Formula	Symmetry	System	Method	Remark	Highest zone-center phonon [cm⁻¹]	observed
GaBAsSb	P3m1, trigonal	-	r²SCAN	without LO-TO splitting	634	-
Al<sub>2</sub>MoTi<sub>2</sub>	C2/m, monoclinic	-	GGA-PBEsol	without LO-TO splitting	369	-
RuKSe<sub>2</sub>	R3m, rhombohedral	-	GGA-PBEsol	without LO-TO splitting	232	-
3R-GaAgO<sub>2</sub>	-	+3% shear, axes [11-20] and [0001]	HSE	without LO-TO splitting	674	unstrained GaAgO2 (3-layer polytype, R-3m): highest zone-centre phonon 674 cm⁻¹ (powder, Raman)
Nb<sub>4</sub>B<sub>2</sub>SnO	P-6m2, hexagonal	-	HSE	without LO-TO splitting	715	-
Pb<sub>2</sub>CsF<sub>5</sub>	I4/mmm, tetragonal	-	WC	without LO-TO splitting	324	-
NaIrSe2	R-3m	-	GGA-PBEsol	without LO-TO splitting	220	-
Zn2SnSiAs4	I-42m	-	DFT-LDA	without LO-TO splitting	409	-
Ag<sub>3</sub>RbSe<sub>2</sub>	P-3m1, trigonal	-	r²SCAN	without LO-TO splitting	265	-
RuVF<sub>6</sub>	R-3, rhombohedral	-	HSE	without LO-TO splitting	640	-
ZrTi3N2	Imma	at 4 GPa	r²SCAN	without LO-TO splitting	643	-
C54 TiGe2	Fddd	-1.5% uniaxial strain along [001]	r²SCAN	without LO-TO splitting	331	-
spinel Ga<sub>2</sub>CdO<sub>4</sub>	-	-	GFN1-xTB (tight binding)	without LO-TO splitting	521	-
RuLa<sub>2</sub>Ba	R3m, rhombohedral	-	r²SCAN	without LO-TO splitting	133	-
YbNi2Si2	I4/mmm	+0.75% biaxial strain in the (100) plane	MACE-MPA-0 (machine-learned potential)	without LO-TO splitting	335	-
AgCsF<sub>6</sub>	R-3m, rhombohedral	at 1.5 GPa	r²SCAN	without LO-TO splitting	638	-
Ni<sub>2</sub>Ru<sub>2</sub>Mo	I4mm, tetragonal	-	PET-OMat-S (machine-learned potential)	without LO-TO splitting	239	-
In3GaSe3S	R3m	at 2 GPa	rVV10	without LO-TO splitting	267	-
CaF<sub>2</sub>	Fm-3m, cubic	-	GGA-PBEsol	without LO-TO splitting	319	highest zone-centre phonon 320 cm⁻¹ (fluorite, Raman spectroscopy)
GaIn<sub>3</sub>As<sub>4</sub>	P3m1, trigonal	-	r²SCAN	without LO-TO splitting	250	-
WV<sub>2</sub>Ta<sub>3</sub>	Cmmm, orthorhombic	-	HSE	without LO-TO splitting	252	-
ZnNa<sub>2</sub>SiSe<sub>4</sub>	I-4, tetragonal	-	GGA-PBEsol	without LO-TO splitting	413	-
PbGeSn<sub>2</sub>S<sub>3</sub>Se	Pm, monoclinic	-	GGA-PBEsol	without LO-TO splitting	227	-
NbLi<sub>3</sub>SeTe<sub>3</sub>	R3m, rhombohedral	-	GGA-PBEsol	without LO-TO splitting	311	-
NiCo<sub>3</sub>	Pm-3m, cubic	-	PET-OMat-S (machine-learned potential)	without LO-TO splitting	251	-
rock-salt GaN	Fm-3m, cubic	ε<sub>biax</sub> = -1% in the (111) plane	r²SCAN	without LO-TO splitting	277	unstrained GaN (F-43m): highest zone-centre phonon 552 cm⁻¹
c-Hf<sub>3</sub>N<sub>4</sub>	-	+3% uniaxial deformation along [110]	HISS	without LO-TO splitting	734	-
SnInO<sub>3</sub>	P-31m, trigonal	-	rVV10	without LO-TO splitting	652	-
BaLaAuO4	I4mm	on the lattice of BaLaCuO4	MACE-MPA-0 (machine-learned potential)	without LO-TO splitting	797	-
CoNb<sub>3</sub>	Fm-3m, cubic	-	HISS	without LO-TO splitting	260	-
Ti<sub>3</sub>C<sub>2</sub>N	P-3m1, trigonal	under uniaxial strain of +2.4% in the [1-100] direction, other dimensions fixed	GFN1-xTB (tight binding)	without LO-TO splitting	540	-
Zr<sub>3</sub>SnSTe<sub>7</sub>	P3m1, trigonal	-	r²SCAN+rVV10	without LO-TO splitting	269	-